First-principles data

## CdHgSeTe in R3m, P = 1 GPa
Stillinger-Weber (force field) results
remark: without LO-TO splitting
ω$_{max}$(Γ): 245 cm⁻¹

## cubic InP in F$\bar{4}$3m, under uniaxial strain of -2.25% in the [110] direction, other dimensions fixed
Vashishta (force field) results
remark: without LO-TO splitting
ω$_{max}$(Γ): 339 cm⁻¹
measured: unstrained InP (zinc blende, F-43m): highest zone-centre phonon = 305 cm⁻¹ (single crystal, 300 K, Raman scattering)

## cubic antiperovskite Ca$_3$NBi
SevenNet-0 (machine-learned potential) results
remark: without LO-TO splitting
ω$_{max}$(Γ): 273 cm⁻¹

## HfWSi4 in C2/m
PET-MAD-S 1.6 (machine-learned potential) results
remark: without LO-TO splitting
ω$_{max}$(Γ): 361 cm⁻¹

## W$_2$S$_3$Se in Pmm2, uniaxially strained by -1% along [001]
GFN1-xTB (tight binding) results
remark: without LO-TO splitting
ω$_{max}$(Γ): 446 cm⁻¹

## LiInSnO$_4$ in Pmc2$_1$
MACE-MPA-0 (machine-learned potential) results
remark: without LO-TO splitting
ω$_{max}$(Γ): 646 cm⁻¹

## InAlAs$_2$ in P$\bar{3}$m1
optB88-vdW results
remark: without LO-TO splitting
ω$_{max}$(Γ): 213 cm⁻¹

## tetragonal BiOBr in P4/nmm, biaxially strained by +1.6% in the (001) plane
PBE+D3(BJ) results
remark: without LO-TO splitting
ω$_{max}$(Γ): 436 cm⁻¹

## Mn2PtNi5 in P4/mmm
SevenNet-l3i5 (machine-learned potential) results
remark: without LO-TO splitting
ω$_{max}$(Γ): 253 cm⁻¹

## PbSnO$_2$ in P4mm, under uniaxial strain of +2% in the [001] direction, other dimensions fixed
PBE+D3(BJ) results
remark: without LO-TO splitting
ω$_{max}$(Γ): 427 cm⁻¹

## alpha-Hf, biaxially strained by -0.75% in the (10$\bar{1}$0) plane
GGA-PBEsol results
remark: without LO-TO splitting
ω$_{max}$(Γ): 113 cm⁻¹

## TaNb$_2$P$_3$ in P3m1
PET-MAD-S 1.6 (machine-learned potential) results
remark: without LO-TO splitting
ω$_{max}$(Γ): 456 cm⁻¹

## Ga$_4$As$_3$Bi in Pmm2
GFN1-xTB (tight binding) results
remark: without LO-TO splitting
ω$_{max}$(Γ): 202 cm⁻¹

## CdZnTe$_2$ in P3m1, P = 1.5 GPa
GGA-PBE results
remark: without LO-TO splitting
ω$_{max}$(Γ): 188 cm⁻¹

## Ga2TeSe in P-3m1, -2.4% uniaxial strain along [0001]
MACE-MPA-0+D3(BJ) (machine-learned potential) results
remark: without LO-TO splitting
ω$_{max}$(Γ): 274 cm⁻¹

## CaMnSnO$_4$ in Imma
MACE-MPA-0 (machine-learned potential) results
remark: without LO-TO splitting
ω$_{max}$(Γ): 577 cm⁻¹